Simulation summary

Task: estimate the AM05 result for NiV$_2$S$_4$ in C2/m.
Answer: volume 14.0 A^3/atom

Q: What does PBEsol give for Ge$_5$STe$_4$ in Imm2?
A: The volume is 25.0 A^3/atom.

Q: What does EAM (force field) give for TiAgAl$_3$ in P3m1?
A: The volume is 19.9 A^3/atom.

Task: estimate the r2SCAN+rVV10 result for W$_3$Se$_2$Te$_4$ in P$\bar{6}$m2 (+1% biaxial strain parallel to (0001)).
Answer: volume 25.2 A^3/atom

Q: What does PBEsol give for Cr$_3$NbV$_2$N$_6$ in P3m1 (remark: doubtful)?
A: The volume is 8.8 A^3/atom.

Q: What does SCAN give for RaP$_2$O$_6$ in P$\bar{3}$1m?
A: The volume is 12.1 A^3/atom.

Task: estimate the rev-vdW-DF2 result for HfZrSeS$_5$ in Pm.
Answer: volume 21.1 A^3/atom

Q: What does SevenNet-l3i5+D3(BJ) (machine-learned potential) give for LaFCl$_2$ in P6$_3$/mmc (-0.8% biaxial strain parallel to (0001))?
A: The volume is 23.5 A^3/atom.

Task: estimate the PBEsol result for FeCuNi$_3$ in Imm2.
Answer: volume 10.7 A^3/atom

Task: estimate the r2SCAN+rVV10 result for Pb2Bi2S3Po2 in P-3m1.
Answer: volume 29.9 A^3/atom

Q: What does PBEsol give for Mo$_5$Co in Cmmm?
A: The volume is 14.6 A^3/atom.

Q: What does HSE06+D3 give for Sc$_2$Sb$_2$Se$_3$Te$_3$ in Pm (under an applied pressure of 4 GPa)?
A: The volume is 25.4 A^3/atom.

Task: estimate the PBEsol result for Zn$_2$RhAl$_3$ in R$\bar{3}$m (under an applied pressure of 10 GPa).
Answer: volume 14.2 A^3/atom

Task: estimate the PBEsol result for Ca$_2$AuO$_2$Cl in R$\bar{3}$m (-1% biaxial strain parallel to (0001)).
Answer: volume 18.3 A^3/atom

Q: What does r2SCAN give for NpCu$_4$Al$_8$ in I4/mmm (+3% biaxial strain parallel to (001))?
A: The volume is 15.7 A^3/atom.

Q: What does r2SCAN+D3(BJ) give for 1T-molybdenum disulfide (under an applied pressure of 4 GPa)?
A: The volume is 16.5 A^3/atom.
In experiments on MoS2 (R3m) at ambient pressure, the volume is 17.68 Å³/atom (diffraction).